Simulation summary

Within rev-vdW-DF2, a two-dimensional (2D) nanosheet of alpha-germanium(II) selenide (Pnma) (3-layer-thick film) is found to have an electron affinity of 3.81 eV. In the lab, GeSe (Pnma) shows an electron affinity of 4.27 eV (ionisation energy less the band gap).

The (110) surface plane of cadmium germanium diphosphide chalcopyrite (4.0 Å thin film) was studied in DFT-r2SCAN, where its electron affinity equals 4.39 eV. When CdGeP2 (chalcopyrite, I-42d) is measured, the electron affinity is 3.98 eV.

A two-dimensional (2D) nanosheet of ordered MoSe<sub>0.5</sub>S<sub>1.5</sub> (Cm) (2-layer-thick film) was studied in PBE0@PBE (remark: doubtful), where its electron affinity equals 3.16 eV.

Within DFT-PBEsol, the (11-20) surface of CdHgTe2 (R3m) (6.9 Å film) is found to have an electron affinity of 4.02 eV.

The (100) surface of rutile TiO2 (P42/mnm) (13.9 Å film) was studied in DFT-PBEsol, where its electron affinity equals 5.42 eV. In experiments on TiO2 (rutile, P42/mnm), the electron affinity is 4 eV (single crystal, derived from Au barrier height, assuming effective mass 9 m0, Au Schottky barrier).

The (0001) surface plane of α-quartz silicon(IV) oxide (P3<sub>2</sub>21) (7.3 Å thin film) was studied in HSE06@PBE, where its electron affinity equals 4.33 eV. When SiO2 (amorphous) is measured, the electron affinity is 0.9 eV (300 K, approximate).

The (110) surface plane of aluminium arsenide (6.0 Å thin film) was studied in DFT-r2SCAN, where its electron affinity equals 4.96 eV. In the lab, AlAs (F-43m) shows an electron affinity of 3.5 eV (300 K).

A slab model of the (10-10) surface of barium dichloride (approximately 14 Å thick, with I on the outermost Cl sites) was studied in DFT-r2SCAN, where its electron affinity equals 2.66 eV.

A sheet of MnNi2Cl6 (C2/m) (1 layer) was studied in rev-vdW-DF2, where its electron affinity equals 5.77 eV.

Within PBE+D3(BJ), a two-dimensional (2D) nanosheet of ordered W<sub>0.5</sub>Mo<sub>0.5</sub>S<sub>2</sub> (Pm) (2-layer-thick film) (remark: doubtful) is found to have an electron affinity of 4.12 eV.

Within rVV10, a two-dimensional (2D) nanosheet of 1T-Sc<sub>2</sub>CCl<sub>2</sub> (3-layer-thick film) is found to have an electron affinity of 5.23 eV.

Within LDA+SOC, a two-dimensional (2D) nanosheet of NbSeSI<sub>2</sub> is found to have an electron affinity of 4.04 eV.